Computed values

| compound | symmetry | case | observed | method | remark | result |
|---|---|---|---|---|---|---|
| tetragonal germania | - | - | band gap 4.68 eV (rutile, 10 K, optical absorption) | GW (G₀W₀@PBEsol) | - | computed lowest direct bandgap 3.093 eV |
| Al₂GaP₂N | P3m1 | - | - | hybrid DFT (HSE06) | - | computed electronic band gap 0.52 eV |
| AlCaSiH | P3m1 | - | - | rVV10 | - | incompressibility 54 GPa |
| CuAu-I ordered InGaAs2 | P-4m2 | +1.6% biaxial strain in the (001) plane, other dimensions held | - | CHGNet 0.3.0 (machine-learned potential) | - | strain energy 4.333 meV atom⁻¹; mean in-plane stress (negative in compression) 1.524 GPa |
| SnSi₃CGe₃ | Pmm2 | -2.4% biaxial strain in the (001) plane | - | GFN1-xTB (tight binding) | - | mean atomic volume 19.6 Å³/atom |
| RuTi | Pm-3m | on the lattice of HfRu | - | AM05 | - | elastic stiffness constant C44 53.86 GPa; Poisson's ratio (Voigt–Reuss–Hill average) 0.231; aggregate compressional wave velocity V_P 5.274 km/s; S-wave velocity of the polycrystalline material 3.119 km/s; Debye temperature (elastic) 405.2 K |
| AgV₂O₄ | I4₁/amd | spins ferromagnetic | - | RPBE | doubtful: it includes the strain energy of another functional's geometry | formation energy -1.57 eV per atom |
| LiBiF6 | R-3 | - | - | DFT (PBEsol) | doubtful | conduction-band effective mass 1.23 m₀ |
| Al₃Ga₂ScN₆ | Cm | - | - | PET-MAD-S 1.6 (machine-learned potential) | - | mean atomic volume 11.4 Å³/atom |
| Zn₂Li₂PAs | R3m | +1.2% biaxial strain in the (0001) plane | - | HSE06@PBE | - | computed lowest direct bandgap 1.621 eV |
| ScTaO4 | P-4m2 | at 7.5 GPa | - | DFT (PBE) | - | conduction-band effective mass 0.65 m₀ |
| Zn₂Th | P6/mmm | on the lattice of ThNi2 | - | DFT (PBEsol) | doubtful | average band velocity magnitude at E_F 3.684 10⁵ m/s |
| Cu₂Mg₃P₂S | P4/mmm | - | - | DFT (r2SCAN) | - | formation energy -0.65 eV per atom |
| gold monoselenide | Fm-3m | - | - | r²SCAN+rVV10 | - | mean density of states in a window of roughly ±0.2 eV centred on E_F 0.449 states/eV per atom |
| NiPtCo₂Si₄ | Pm | - | - | DFT (PBE) | - | lattice constant a 5.215 Å; length of lattice vector b 3.356 Å; unit-cell edge length c 5.841 Å; density 7.863 g/cc; average nearest-neighbor distance 2.302 Å; conventional-cell β 90.57 deg |
| CsI | Fm-3m | -3% biaxial strain in the (001) plane | - | PET-MAD-S 1.6 (machine-learned potential) | - | strain energy 8.882 meV atom⁻¹; mean in-plane stress (negative in compression) -0.893 GPa |
| L12 TiNi3 | Pm-3m | - | TiNi3 (P63/mmc): formation enthalpy -0.437 eV per atom (by direct synthesis calorimetry) | DFT (LDA) | - | formation energy -0.52 eV per atom |
| GaLa₆Mg | P4/mmm | - | - | DFT (PBEsol) | - | formation energy -0.15 eV per atom |
| Cd₂SbI | P-6m2 | at 0.5 GPa | - | DFT (r2SCAN) | - | mean atomic volume 30.2 Å³/atom |
| Al3PAs2 | Cmc21 | +3% uniaxial strain along [010] | - | DFT (PBEsol) | - | computed lowest direct bandgap 1.590 eV |
| Ti₂CaBaO₆ | Pmm2 | on the lattice of BaSrTi2O6 | - | DFT (PBEsol) | - | min. optical phonon freq. at Γ (imag. as negative) -69.61 cm⁻¹; mean electronic dielectric constant ε_∞ 5.973; isotropically averaged refractive index n(λ → ∞) 2.444 |
| Sn₂Fe₃Mn₃N₂ | P-4m2 | - | - | DFT (PBE) | - | mean atomic volume 12.0 Å³/atom |
| Sn₃Ge₃Si₄ | Imm2 | +0.75% uniaxial strain along [010] | - | SevenNet-0 (machine-learned potential) | - | mean atomic volume 25.4 Å³/atom |
| PtZrS₂Se₂ | - | 2D sheet, +4.5% uniaxial strain along a shortest lattice vector | - | GFN1-xTB (tight binding) | doubtful | conduction-band effective mass 0.65 m₀ |